DFT results

| crystal | space group | case | method | remark | computed band gap [eV] | observed |
|---|---|---|---|---|---|---|
| BN | P-6m2 | sheet, 1 layer | HSE06@PBE | - | 5.65 | BN (P-6m2): optical gap 6.1 eV (film, 1 layer, 10 K, deep-UV reflectance and photoluminescence) |
| Au$_2$La | P6/mmm, hexagonal | (10$\bar{1}$1) slab, film thickness 13.5 Å | LDA (VWN) | - | 0.00 | - |
| ordered Cd$_{0.5}$Mg$_{0.5}$Te | P3m1, trigonal | (11$\bar{2}$0) slab, film thickness 11.4 Å | HSE06@PBE | - | 2.68 | - |
| rock-salt lead selenide | - | (110) slab, film thickness 8.8 Å | DFT (PBE) | - | 1.15 | bulk PbSe (NaCl type, Fm-3m): band gap 0.26 eV (at L) |
| ZnTe (zinc telluride) | - | (10$\bar{1}$0) thin film, ≈11-Å-thick layer | HSE06@PBE | - | 2.37 | - |
| NiAg3 | Pm-3m | (111) surface, 9.0 Å film | DFT (r2SCAN) | - | 0.00 | - |
| B1 zinc oxide | - | (110) slab, film thickness 6.1 Å | DFT (PBEsol) | doubtful: the gap is so narrow that the bands may be crossed or inverted | 0.06 | bulk ZnO (P63mc): band gap 3.2 eV (bulk) |
| CrB-type NiZr | - | (001) slab, film thickness 8.1 Å | DFT (r2SCAN) | - | 0.00 | bulk NiZr (CrB type, Cmcm): band gap 0 eV (a metal, no gap) |
| Sn$_3$SSe$_5$ | Cm, monoclinic | two-dimensional (2D) nanosheet, 1L | r2SCAN+D3(BJ) | - | 1.14 | bulk Sn3SSe5 (alloy, P-3m1): optical gap 1.41 eV (300 K, piezoreflectance) |
| TiWC$_2$ | - | (11$\bar{2}$0) thin film, ~8 Å slab cut parallel to the {110} planes of the cubic parent structure | DFT (PBEsol) | - | 0.00 | - |
| W$_2$TaN$_3$ | P$\bar{6}$m2, hexagonal | (11$\bar{2}$0) slab, film thickness 8.7 Å | r2SCAN+SOC | - | 0.00 | - |
| Ru$_2$TiTa | P4/mmm, tetragonal | - | DFT (PBEsol) | - | 0.00 | - |
| WTa | P2/m, monoclinic | (010) slab, film thickness 20.4 Å | DFT (r2SCAN) | - | 0.00 | - |
| KRbBrI | P4/mmm, tetragonal | - | PBE+D3(BJ) | - | 4.10 | - |
| orthorhombic magnesium silicon nitride | - | (010) slab, film thickness 12.9 Å | HSE06@PBE | - | 4.31 | bulk MgSiN2 (wurtzite-type superstructure, orthorhombic, Pna21): band gap 5.6 eV (powder, X-ray absorption and emission spectroscopy) |
| Al$_3$Ga$_3$AsP$_5$ | Cm, monoclinic | - | DFT (r2SCAN) | - | 1.85 | - |
| ordered PbS0.25Se0.25Te0.5 | C2/m | (010)-oriented surface, 4.4 Å thick film | DFT (r2SCAN) | - | 1.62 | - |
| InCu$_2$AlO$_4$ | P$\bar{3}$m1, trigonal | - | HSEsol | - | 1.92 | - |
| BAlP2 | R3m | (11-20) surface, 5.3 Å film | DFT (PBEsol) | - | 0.59 | - |
| SnAl2 | P6222 | - | PBE+D3(BJ) | - | 0.00 | - |
| rhombohedral molybdenum disulfide | - | two-dimensional (2D) nanosheet, 3-layer-thick film | HSE06@PBE | - | 1.51 | - |
| alpha-quartz silica | P3$_1$21, trigonal | (0001) slab, film thickness 16.4 Å | DFT (PBE) | - | 3.85 | bulk SiO2 (α-quartz, P3121): band gap 8.9 eV |
| Sc2Pt3Si2 | Pbam | (010) surface, 4.3 Å film | DFT (PBE) | - | 0.00 | - |
| IrPd2 | Cmmm | (010) surface, 11.6 Å film | DFT (PBE) | - | 0.00 | - |